## InGa7Se6S2 [P3m1], +1% uniaxial strain along [11-20]
rVV10 results
remark: without LO-TO splitting
highest phonon wavenumber at q = 0 (without LO–TO splitting): 301 cm-1

## In3GaP3Bi [Pmm2]
PET-OMAD-S (machine-learned potential) results
bulk modulus: 56 GPa

## tetragonal Ti2HfGa5 [I4mm]
PET-OMat-S (machine-learned potential) results
remark: doubtful: the cell is unstable against strain in DFT
arithmetic mean of the Voigt and Reuss shear moduli: 11.57 GPa
isotropic Young's modulus in the Voigt–Reuss–Hill (VRH) scheme: 33.47 GPa
elastic constant C11: 110.8 GPa
elastic constant C12: 108.0 GPa
elastic constant C13: 91.46 GPa
elastic constant C33: 128.8 GPa

## monoclinic In2Al2P3Sb [Cm]
r2SCAN+D3(BJ)-ATM results
mean atomic volume: 25 Å³/atom

## rhombohedral Hg3S2Te [R3m]
r²SCAN results
mass per unit volume: 7.558 g cm⁻³
mean nearest-neighbour distance: 2.608 angstrom
lattice constant a: 4.339 angstrom
lattice constant c: 32.08 angstrom
mean distance d_avg of the 4 nearest atoms from the Hg site: 2.668 angstrom

## monoclinic In2PbGeTe2 [Cm]
rVV10 results
frequency of the highest optical mode at Γ in the computed cell: 204.3 cm-1
mixing enthalpy with respect to R-3m InGeTe and R-3m InPbTe: 0.696 meV per atom

## trigonal SrAg2Se2 [P-3m1]
r²SCAN results
ΔE_f: -1.0 eV atom⁻¹

## Ga3PAsSb [Imm2]
r²SCAN results
directionally averaged hole effective mass (harmonic mean): 0.122 m0

## MnP-type VS
vdW-DF2 results
D(E) averaged from about 0.2 eV below to about 0.2 eV above E_F: 0.860 states/eV per atom

## tetragonal SiSe2 [I-42d]
PET-MAD-S 1.6 (machine-learned potential) results
mean atomic volume: 26 Å³/atom
experiment: SiSe2 (Ibam): volume = 28.25 Å³/atom (diffraction)

## tetragonal LaCuGa6 [P4/mmm]
GGA-PBEsol results
elastic constant C33: 164.8 GPa
elastic constant C44: 50.26 GPa
ν_H: 0.268
polycrystalline longitudinal sound velocity: 4.529 km s⁻¹
transverse elastic wave velocity in the polycrystal: 2.550 km s⁻¹
elastic Debye temperature θ_D: 321.3 K

## BaSrScAsO6 [F-43m]
LDA results
ΔE_f: -3.0 eV atom⁻¹

## cubic BaLaGa2O6 [Fm-3m]
GGA-PBEsol results
ν_H: 0.345
polycrystalline longitudinal sound velocity: 5.837 km s⁻¹
transverse elastic wave velocity in the polycrystal: 2.840 km s⁻¹
elastic Debye temperature θ_D: 414.4 K

## LaB2C2 [P4/mbm]
LDA results
remark: doubtful: it includes the strain energy of another functional's geometry
ΔE_f: -0.5 eV atom⁻¹

## rhombohedral GaInS2 [R3m]
r²SCAN results
calculated band gap: 0.8 eV

## trigonal Mg2Hg2SSe3 [P3m1]
PET-OMat-S+D3(BJ) (machine-learned potential) results
remark: without LO-TO splitting
highest phonon wavenumber at q = 0 (without LO–TO splitting): 350 cm-1